| Formula | Space group | System | experiment | Functional | Remark | Result |
|---|---|---|---|---|---|---|
| NpFe₂Ge₂ | I4/mmm | (100) face, t_film = 4.0 Å | - | r2SCAN+SOC | doubtful | computed bandgap 0.00 eV |
| face-centered cubic platinum | - | Mg at a substitutional site, site fraction 1/27 | - | r2SCAN | - | a 3.938 Å; avg. dopant–NN distance (12 neighbors) 2.756 Å; relative variation of the volume per atom -0.176 % |
| La₂PtAl₆Si₄ | R3̄m | - | - | PBEsol | - | formation energy per atom -0.55 eV/atom |
| CoFe | Pm3̄m | (110) face, t_film = 9.9 Å | - | PET-OMat-S (machine-learned potential) | - | surface formation energy 2.31 J/m^2 |
| MgCdTe2 | P1 | Ga substituting for Cd (site 1 of 2), 1 in 8 | - | AM05 | doubtful: the moment doesn't fit the electron count, so bands are partly filled on this k-mesh | computed widest band gap in the vicinity of the Fermi level 1.147 eV; computed ε(lowest unoccupied) − ε(highest occupied) 0.000 eV |
| Sn₂GeSi | I2₁2₁2₁ | Sb replacing Si, Sb doping level: 12.5% | - | r2SCAN+SOC | - | computed ε(lowest unoccupied) − ε(highest occupied) 0.000 eV |
| germanium(II) selenide (GeSe) | Imm2 | (010) face, t_film = 15.8 Å | bulk GeSe (Pnma): smallest direct gap 1.15 eV (single crystal, room-temperature absorption) | MS-PBEl | - | computed min. direct gap 1.175 eV |
| In₆AlSb₇ | I4̄m2 | neutral In monovacancy (site 2 of 3), 28 atoms per supercell, pure elements as reference | - | PET-MAD-S 1.6 (machine-learned potential) | - | energy of formation 2.94 eV |
| Rb2MgZnF6 | P4/mmm | neutral Mg interstitial, 30-atom cell | - | r2SCAN | - | largest atomic shift in the host crystal 3.976 Å |
| AlB2-type magnesium diboride | - | F replacing B, site fraction 1/48 | - | HISS | - | D(E) averaged from about 0.4 eV below to about 0.4 eV above E_F 0.122 states/eV per atom |
| TaMoS₄ | Pmma | 2D slab, 1 monolayer | - | r2SCAN+D3(BJ) | - | cleaving energy 0.46 J/m^2 |
| Rh₂Pt₃ | I4/mmm | - | - | PBEsol | - | formation energy per atom -0.01 eV/atom |
| U2SO3Cl4 | R3m | - | - | MACE-MPA-0+D3(BJ) (machine-learned potential) | - | V/N 24.3 Å^3/atom |
| Ca₂CdI₆ | C2/m | 2D slab, 3L | - | r2SCAN+D3(BJ) | - | cleaving energy 0.18 J/m^2 |
| InAl₄As₂Sb₃ | Cm | - | - | r2SCAN | - | computed widest band gap in the vicinity of the Fermi level 1.213 eV; computed ε(lowest unoccupied) − ε(highest occupied) 1.213 eV |
| ε-iron monosilicide | - | Ir replacing Fe, site fraction 1/16 | - | LDA | doubtful: the moment doesn't fit the electron count, so bands are partly filled on this k-mesh | total magnetic moment per cell 0.835 μ_B; largest local magnetic moment (spin contribution) 0.087 μ_B |
| CaMgYZn | P4mm | - | - | PBEsol | - | lowest zone-center optical phonon frequency (negative if imaginary) 116.3 cm⁻¹ |
| CaIrGa₃ | I4mm | (100) face, t_film = 4.2 Å | - | HSE06 | - | D(E) averaged from about 0.2 eV below to about 0.2 eV above E_F 0.541 states/eV per atom |
| SnGeTe₂ | Pmc2₁ | 2D slab, 3L | - | rVV10 | - | cleaving energy 0.54 J/m^2 |
| Ti₂Au | I4/mmm | (001) face, t_film = 16.7 Å | - | r2SCAN+rVV10 | - | WF 4.26 eV |
| Nb2Pt9Al | P4/mmm | Au substituting for Pt (site 3 of 4), 1 in 18 | - | HSE06 | - | ΔE_sub 1.73 eV |
| Np2Rh2In | P4/mbm | (100) surface, 7.5 Å film | - | LDA | - | magnetic moment per atom 1.39 Bohr magnetons per atom |
| Cs₂ZnSi | Cmcm | neutral Si monovacancy, 32-atom simulation cell | - | r2SCAN | - | total magnetic moment per cell 2 μ_B; largest local magnetic moment (spin contribution) 0.066 μ_B |
| Ca2Ag | I4/mmm | (100) surface, 3.7 Å film | - | HISS | doubtful: it includes the strain energy of another functional's geometry | surface formation energy 0.69 J/m^2 |
| ScTiGe₄ | Amm2 | (010) face, t_film = 9.3 Å | - | HSE06 | - | computed bandgap 0.00 eV |
| Hf2Nb2SeS3Te4 | P1 | - | - | vdW-DF3-opt1 | doubtful: it includes the strain energy of another functional's geometry | formation energy referenced to the Cm phases of HfNbSe₂Te₂ and HfNbS₂Te₂ 4.760 meV/atom |
| Sc₄Co₃Zn | P4/mmm | In replacing Zn, site fraction 1/4 | - | PET-OMat-S (machine-learned potential) | - | ΔE_sub -0.02 eV |
| MoOCl4 | I4 | - | - | r2SCAN+rVV10 | - | theoretical density 3.080 g/cc; mean nearest-neighbor separation 2.094 Å; average Cl nearest-neighbor distance 2.293 Å |
| MnGeSe4 | P2/m | - | - | r2SCAN+rVV10 | - | D(E) averaged from about 0.2 eV below to about 0.2 eV above E_F 0.239 states/eV per atom; spin polarization around the Fermi energy 21.52 %; largest local magnetic moment (spin contribution) 3.226 μ_B |
| Mg₂BiVO₆ | Cmcm | Se replacing O (4-fold site), site fraction 1/24 | - | optB86b-vdW | doubtful: it includes the strain energy of another functional's geometry | ΔE_sub 4.31 eV |
| Hf₂SeTe₃ | P3̄m1 | - | - | MACE-MPA-0+D3(BJ) (machine-learned potential) | - | bulk modulus B 28 GPa |
| ZnAlSbTe | R3m | (112̄0) face, t_film = 4.3 Å | - | PBEsol | - | surface formation energy 0.42 J/m^2 |